Simulation summary

In experiments on FeSi (P213), the band gap is 0.06 eV (B20 cubic chiral, single crystal, electrical resistivity). PBE predicts that ε-FeSi has a theoretical band gap of 0.15 eV.